Simulation summary

Formula  Symmetry  Case  Theory  Remark  Volume [Å³/atom]  observed
SrCaN$_4$  #5  +1% uniaxial strain along [010]  WC  -  13.7  -
Sr$_2$SnO$_4$  #11  at 4 GPa  r²SCAN  -  16.6  -
Mg$_4$PdSn  #97  -  PET-OMat-S (machine-learned potential)  -  21.4  -
O3-NaCoO$_2$  #166  +2% biaxial strain in the (0001) plane  LDA  -  9.1  -
Hf$_2$ZrN$_2$  #12  -  SevenNet-0 (machine-learned potential)  -  14.1  -
RbICl2  P63/mmc  -  PET-OMAD-S+D3(BJ) (machine-learned potential)  -  42.9  -
Ga5AlSb6  C222  -  PET-OMat-S (machine-learned potential)  -  30.1  -
TaNb$_3$Ni$_2$  #38  -0.8% biaxial strain in the (100) plane  GGA-PBEsol  -  15.0  -
LaTaO$_4$  #36  -  rev-vdW-DF2  -  13.6  volume = 13.70 Å³/atom (diffraction)
Ti$_5$MoCo$_4$  #123  +1.5% biaxial strain in the (110) plane  r2SCAN+rVV10  -  13.5  -
YNbO$_4$  #13  -  HSE  -  12.2  YNbO4 (C2/c): volume = 12.36 Å³/atom (diffraction)
CaSrSeTe  #160  -  PBEsol+D3  -  29.9  -
Hg$_7$Se$_6$Te  #160  at 1 GPa  Stillinger-Weber (force field)  -  28.3  -
SnSi3Ge4  P3m1  -  BEEF-vdW  -  24.1  -
SrTiNiAs$_2$  #119  -  HSE  -  20.2  -
ScRhPtSn  #119  -  HSE  -  16.7  -
Zr$_3$Ti$_3$Ge$_2$Sb  #189  -  HISS  -  18.6  -
In$_3$Ga$_4$Sb$_7$  #160  -  GGA-PBEsol  -  31.1  -
ZnInGe$_3$  #8  -  OFR2  -  20.3  -
Sc$_6$AsPS$_4$  #12  -  GGA-PBEsol  -  17.7  -
NH4At  Imm2  +2% biaxial strain in the (001) plane  r2SCAN+D3(BJ)  -  17.0  -
Pt$_3$CuAl$_2$  #156  -  PET-MAD-S 1.6 (machine-learned potential)  -  14.7  -
Y$_2$BiO$_2$  #139  +1.2% biaxial strain in the (100) plane  HSE  -  20.4  -
CaSnS$_2$  #123  -1.5% biaxial strain in the (001) plane  r²SCAN  -  23.3  -
CdZnSn$_2$Sb$_4$  #82  at 4.5 GPa  GAM  -  32.7  -
Y$_2$ZnIn  #225  +0.5% biaxial strain in the (110) plane  HSE  -  25.1  -
post-perovskite CaSnO$_3$  -  -  GGA-PBEsol  -  12.1  CaSnO3 (Pm-3m): volume = 10.97 Å³/atom (diffraction)
Au  Fm-3m  -1.5% uniaxial strain along [001]  WC  doubtful: the k-mesh, or the interpolation on it, may be too coarse  17.1  unstrained Au (Fm-3m): volume = 16.96 Å³/atom (diffraction)
PbCd$_2$ZnSe$_4$  #6  -2.4% biaxial strain in the (001) plane  r²SCAN  -  27.6  -
TiW$_3$  #123  -  SOGGA  -  15.5  -
ZnPd$_2$Cu  #225  +0.8% biaxial strain in the (110) plane  CHGNet 0.3.0 (machine-learned potential)  -  14.2  -
Li$_4$CdN$_2$  #166  -  PET-OMat-S (machine-learned potential)  -  11.2  -